Formula; Symmetry; Method; Result; experiment
Mn₂CrGeSe₆; R3; DFT (r2SCAN); N(EF) 0.26 per eV per atom; -
Ta₃InC; Cmcm; DFT (r2SCAN); "C 2p electron count per atom (filled states) 3.2; centroid of the occupied C 2p PDOS (EF = 0) -5.04 eV"; -
Nb₆MoZn; I4/mmm; DFT (r2SCAN); ΔHf 0.01 eV per atom; -
BaVO₃Cl; Pnma; DFT (r2SCAN); "elastic stiffness C44 23.9 GPa; elastic stiffness C55 23.7 GPa; elastic stiffness C66 17.5 GPa"; -
Na₃TbBi₂Se₆; C2/m; r²SCAN+rVV10; "shortest Tb–Se distance 2.88 Å; shortest Bi–Se distance 2.93 Å; shortest Na–Se distance 3.00 Å"; -
BaSF; C2/m; GW (G₀W₀@r²SCAN); "theoretical smallest direct gap 4.85 eV; Z factor at the valence band edge 0.79; Z_CBM 0.81; theoretical electronic band gap Eg with SOC included 4.82 eV; theoretical smallest same-k valence-to-conduction gap with SOC 4.84 eV"; band gap = 2.7 eV (optical reflectance)
CaYGa₂; Amm2; DFT (r2SCAN); "interband contribution to ε2 at 0.5 eV 34; interband contribution to ε2 at 0.75 eV 24; interband contribution to ε2 at 1 eV 23; interband contribution to ε2 at 1.25 eV 27; interband contribution to ε2 at 1.5 eV 23; interband contribution to ε2 at 2 eV 15"; -
SrNiCu₂; R3̄m; DFT (r2SCAN); "L* (CIELAB colour) 78; CIELAB a* -1; b* value 1; CIELAB chroma C* 1"; -
FrZn₂F₆; P3̄1m; DFT (r2SCAN); atomic volume 18.2 Å³ per atom; -
YbCu4Ga8; I4/mmm; DFT (r2SCAN); "absorption cross section per particle volume (C_abs/V) for a small sphere immersed in water, 400 to 700 nm 8.3 μm²/μm³; absorption cross section per particle volume (C_abs/V) for a small sphere immersed in water, 700 to 1350 nm 2.6 μm²/μm³"; -
Mo₂RuAl; Immm; DFT (r2SCAN); "shear modulus μ 130 GPa; E 332 GPa; Poisson's coefficient ν 0.27; volumetric mass density 9.14 g/cm^3; incompressibility K 245 GPa; elastic anisotropy (universal index) 0.19"; -
KPt₂Te₃; R3̄m; r²SCAN+rVV10; theoretical band gap 0.54 eV; -
ZnInCl3; P1; r²SCAN+rVV10; "electron effective mass for density of states calculations 0.97 m_0; conduction-band effective DOS at room temperature 2.4e+19 per cm³; energy difference between the first and second conduction bands 0.14 eV; mh* 3.0 m_0; mh* (DOS) 5.2 m_0; hole effective density of states (Nv) at room temperature 3e+20 per cm³"; -
LaMg₂Zn₃; P6/mmm; DFT (r2SCAN); N(EF) 0.40 per eV per atom; -
Zr₄PdZn; I422; DFT (r2SCAN); "L* (CIELAB colour) 81; CIELAB a* 1; b* value 4; CIELAB chroma C* 5"; -
TiNbSe₄; P2/m; r²SCAN+rVV10; resistivity–mean free path product along the worst axis 151 ×10⁻¹⁶ Ω m²; -